Calculated properties

Q: What does r2SCAN+D4 give for monoclinic C5H5ClIN (space group P21/m) (ε_[001] = -1.5%, uniaxial)?
A: The hole mass (harmonic mean over directions) is 3.422 m_e.

Task: estimate the r2SCAN result for monoclinic SbAlO3 (space group Cm) (with the lattice vectors of SbGaO3) (remark: doubtful: two programs disagree under PBEsol).
Answer: hole mass (harmonic mean over directions) 1.477 m_e

Q: What does BEEF-vdW give for tetragonal GaAlNi2Ca (space group I-4m2)?
A: The volume is 17.1 Å³/atom.

Task: estimate the HSE06 result for orthorhombic CrFCl2 (space group Immm) (+1% isotropic strain within the (001) plane).
Answer: net magnetic moment 0.75 μB/atom

Task: estimate the PET-OMat-S (machine-learned potential) result for rhombohedral CuIrSr2 (space group R3m).
Answer: lowest optical phonon at the zone centre (negative if imaginary) 82.81 cm⁻¹

Q: What does vdW-DF2 give for tetragonal Al2PtNi (space group P4/mmm) ([100], [001] shear strain component = +1.5%)?
A: The density of states within about 0.2 eV of the Fermi level is 0.430 states/eV per atom, the mean Fermi velocity is 6.669 10⁵ m/s, the energy relative to the unstrained cell is 0.688 meV/atom and the shear stress is 1.027 GPa.

Q: What does r2SCAN give for tetragonal Ga2PtSrSi (space group I4mm) (at 5 GPa)?
A: The lattice constant a is 4.224 Å, the lattice constant c is 10.53 Å, the density is 7.960 g/cm³, the mean distance to the nearest neighbour is 2.579 Å, the shortest distance from Si to its first shell of neighbours is 2.362 Å and the longest distance from Si to its first shell of neighbours is 2.619 Å.

Task: estimate the optPBE-vdW result for orthorhombic V2MgO4 (space group Cmcm) (remark: not the ground state).
Answer: computed band gap 0.00 eV

Q: What does SCAN+rVV10 give for rhombohedral ordered Hg0.4Zn0.6S0.2Se0.8 (space group R3m) (remark: doubtful: it includes the strain energy of another functional's geometry)?
A: The formation energy is -0.52 eV/atom.

Task: estimate the LDA result for tetragonal LaCaSe2 (space group P4/mmm) (-1.5% isotropic strain within the (001) plane).
Answer: density of states within about 0.2 eV of the Fermi level 0.283 states/eV per atom, mean Fermi velocity 8.490 10⁵ m/s, energy relative to the unstrained cell 7.268 meV/atom and mean in-plane stress, positive in tension -3.113 GPa

Q: What does vdW-DF2 give for W2HfS5Te (space group P3m1)?
A: The density of states within about 0.2 eV of the Fermi level is 0.184 states/eV per atom.

Task: estimate the r2SCAN result for tetragonal CdB2Te4 (space group I422) (remark: doubtful: it includes the strain energy of another functional's geometry).
Answer: formation energy 0.19 eV/atom

Task: estimate the HLE17 result for tetragonal ZrBi2Li2O4Se2 (space group I4/mmm).
Answer: mean electron effective mass 0.35 m_e

Q: What does r2SCAN give for tetragonal Mo5Ge3 (space group I4/mcm) (ε_[110] = -0.75%, uniaxial)?
A: The density of states within about 0.4 eV of the Fermi level is 0.635 states/eV per atom, the energy relative to the unstrained cell is 0.848 meV/atom and the uniaxial stress, positive in tension is -2.419 GPa.

Q: What does r2SCAN+D3(BJ)-ATM give for monoclinic calcium pyroantimonate (Ca2Sb2O7) (space group P21) (remark: doubtful)?
A: The static dielectric constant is 15.9.

Q: What does PET-OMAD-S (machine-learned potential) give for orthorhombic ZnPb2S2Se (space group Cmc21) (-1.5% isotropic strain within the (001) plane)?
A: The volume is 27.4 Å³/atom.

Task: estimate the optPBE-vdW result for tetragonal ordered ZnSe0.2Te0.8 (space group I-4).
Answer: mean electron effective mass 0.07 m_e

Task: estimate the PBE0 result for cubic strontium boride (SrB6) (space group Pm-3m).
Answer: computed smallest direct gap 1.082 eV
Measurements on SrB6 (Pm-3m) find a band gap of 1.0 eV (cubic hexaboride (CaB6 type), 20 K, ARPES).

Q: What does MACE-MPA-0 (machine-learned potential) give for orthorhombic IrNiRh4Zr2 (space group Cmmm)?
A: The bulk modulus is 208 GPa.

Task: estimate the HSE06+D3(BJ) result for MgSnO2 (space group I4mm).
Answer: computed smallest direct gap 3.175 eV

Q: What does rev-vdW-DF2 give for cubic ordered Cs0.75Rb0.25Br (space group Im-3m)?
A: The computed band gap is 4.13 eV.

Task: estimate the LDA result for SnGe2S3 (space group P21/m) (remark: doubtful: it includes the strain energy of another functional's geometry).
Answer: formation energy -0.39 eV/atom

Task: estimate the WC result for rhombohedral Sn2CdPb2S5 (space group R3m) (remark: doubtful: it includes the strain energy of another functional's geometry).
Answer: formation energy -0.64 eV/atom

Task: estimate the SevenNet-0 (machine-learned potential) result for CsSbF4 (space group C2).
Answer: volume 23.2 Å³/atom
In experiments on CsSbF4 (Pbam), the volume is 20.03 Å³/atom (diffraction).